DFT results

## L10 MnPd (space group P4/mmm, No. 123), +1% uniaxial strain along [001]
PBEsol results
mean atomic volume: 14.0 Å3/atom
experimental value: unstrained MnPd (P4/mmm): volume 14.84 Å³/atom (diffraction)

## La6Cu3Ni (space group Amm2)
PBEsol results
calculated electronic band gap: 0.00 eV

## IrLa6O12 (space group R-3, No. 148), +0.8% uniaxial strain along [0001]
r2SCAN results
lowest optical-branch frequency at the BZ center (negative for an imaginary mode): 84.32 cm⁻¹

## GeMg2O4Zn (space group Pmm2, No. 25)
optB88-vdW results
effective mass of electrons: 0.40 m0

## Au2Ti (space group I4/mmm, No. 139), -2.4% biaxial strain in the (100) plane
r2SCAN results
c lattice constant: 8.382 Å
ρ: 14.59 g/cm3
average nearest-neighbor distance: 2.784 Å
distance from gold to the closest atom in its first coordination shell: 2.774 Å
longest center-to-vertex distance in the Au coordination polyhedron: 2.832 Å
relative change in the (100) interplanar spacing: 4.312 %
experimental value: unstrained Au2Ti (C11b, I4/mmm): a = 3.419, c = 8.514 Å

## AgGeP (space group R3m, No. 160), on the lattice of AgSiP
PET-OMat-S+D3(BJ) (machine-learned potential) results
lowest optical-branch frequency at the BZ center (negative for an imaginary mode): 45.72 cm⁻¹

## CsLiSe2Zn (space group I-4m2, No. 119)
r2SCAN+D3(BJ) results
ΔH_f: -1.29 eV/atom

## AlRuTi (space group I4mm, No. 107)
r2SCAN-L results
net magnetization: 0.31 Bohr magnetons per atom

## CsIrS2 (space group P6_3/mmc, No. 194)
DD-r2SCANH results
calculated lowest direct bandgap: 2.288 eV

## wurtzite BP
PET-OMat-S (machine-learned potential) results
mean atomic volume: 11.8 Å3/atom
experimental value: BP (F-43m): volume 11.68 Å³/atom (diffraction)

## HfZr3Ir4As4 (space group P-43m)
AM05 results
harmonic average of the effective mass of holes over crystal directions: 0.177 m0
Voigt–Reuss–Hill shear modulus: 67.04 GPa
Young's modulus E in the Hill approximation: 178.4 GPa
Γ-point frequency of the computational cell's topmost phonon branch: 251.2 cm⁻¹
ΔH_mix relative to ZrIrAs (F-43m) and HfIrAs (F-43m): -0.381 meV per atom
isotropic Poisson ratio (VRH): 0.330

## Mg2SO (space group Cmmm), +1.8% shear strain between [010] and [100]
r2SCAN+D3(BJ)-ATM results
calculated electronic band gap: 2.85 eV